DFT results

In experiments on unstrained FeNi (alloy, Fm-3m), the saturation moment per atom is 1.64 μB (magnetic induction).
Q: What does WC give for FeNi [C2/m, No. 12] (uniaxially strained by +0.8% along [001])?
A: The net magnetic moment μ is 1.62 μB/atom.

Q: What does GGA-PBEsol give for CoFe$_2$Ni [I4/mmm, No. 139]?
A: The net magnetic moment μ is 1.81 μB/atom.

Task: estimate the GGA-PBEsol result for Fe$_3$Ru$_3$S$_8$ [R-3m, No. 166].
Answer: net magnetic moment μ 0.35 μB/atom

Task: estimate the GGA-PBEsol result for Ge$_3$V [Pm-3n, No. 223].
Answer: net magnetic moment μ 0.38 μB/atom

Task: estimate the GGA-PBE result for O$_8$TiV$_3$ [Imm2, No. 44].
Answer: net magnetic moment μ 0.25 μB/atom

Task: estimate the GGA-PBEsol result for Be$_{12}$Mn [I4/mmm, No. 139].
Answer: net magnetic moment μ 0.10 μB/atom

Task: estimate the r²SCAN result for CrO$_6$Pb$_2$Ta [Fm-3m, No. 225].
Answer: net magnetic moment μ 0.00 μB/atom

Q: What does r²SCAN give for VFeP2S6 [C2] (at 1 GPa)?
A: The net magnetic moment μ is 0.10 μB/atom.

Measurements on FePt (P4/mmm) find a net moment of 1.7 μB/atom.
Task: estimate the GGA-PBEsol result for FePt [R-3m] (spins alternating (0001) planes).
Answer: net magnetic moment μ 0.00 μB/atom

Q: What does GGA-PBEsol give for Cl$_3$FeRb [P6$_3$/mmc, No. 194] (under biaxial strain of +2% in the (0001) plane, other dimensions fixed)?
A: The net magnetic moment μ is 0.80 μB/atom.

Q: What does GGA-PBEsol give for Se$_5$V$_2$ [Pmmn, No. 59]?
A: The net magnetic moment μ is 0.12 μB/atom.

Task: estimate the GGA-PBE result for manganese(II) oxide [P4$_2$/mmc, No. 131] (cell parameters taken from CuO).
Answer: net magnetic moment μ 1.69 μB/atom